First-principles data

AsLi3 (space group Pm-3n, cubic) / r²SCAN / cell volume per atom 15 Å3/atom [measured: AsLi3 (P63/mmc): volume 16.27 Å³/atom (diffraction)]
Ga2NAs (space group P3m1), -0.5% biaxial strain in the (0001) plane / r²SCAN / cell volume per atom 17 Å3/atom
NaNbSe2 (space group P6_3/mmc, hexagonal) / PBEsol / cell volume per atom 20 Å3/atom [measured: volume 20.10 Å³/atom (diffraction)]
CsNaO3Ti (space group Cmcm, orthorhombic) / LDA / cell volume per atom 15 Å3/atom
AgCuSc2Se4 (space group Cm, monoclinic), external pressure of 6 GPa / MS-B86bl / cell volume per atom 20 Å3/atom
AuF6Fe (space group R-3, rhombohedral) / MACE-MPA-0 (machine-learned potential) / cell volume per atom 15 Å3/atom
Cd3PbS4 (space group Cm, monoclinic), biaxial ε∥ = +2%, (100) plane / PBEsol / cell volume per atom 26 Å3/atom
B2 RuAl (space group Pm-3m) / r²SCAN / cell volume per atom 13 Å3/atom [measured: volume 13.39 Å³/atom (diffraction)]
Mg6O8Ti (space group Fm-3m, cubic), uniaxial [001] strain of +0.75% / HSE06 / cell volume per atom 10 Å3/atom
Al2CuMn (space group P4/mmm, tetragonal) / HSE06 / cell volume per atom 14 Å3/atom
In2Se (space group P-3m1, trigonal), biaxial ε∥ = -0.5%, (11-20) plane / LDA / cell volume per atom 26 Å3/atom
CuNiRuTa (space group Pmmm, orthorhombic) / PBEsol / cell volume per atom 13 Å3/atom
scheelite-type GeO4Zr, biaxial ε∥ = +3%, (001) plane / r²SCAN / cell volume per atom 11 Å3/atom [measured: unstrained GeO4Zr (I41/a): volume 10.41 Å³/atom (diffraction)]
MgPtSc (space group Cmcm, orthorhombic) / r2SCAN+SOC / cell volume per atom 19 Å3/atom
Al2CdS4 (space group P-42m, tetragonal) / N12 / cell volume per atom 22 Å3/atom [measured: Al2CdS4 (I-4): volume 22.82 Å³/atom (diffraction)]
AlBiTeZn (space group Cm, monoclinic) / PBEsol / cell volume per atom 30 Å3/atom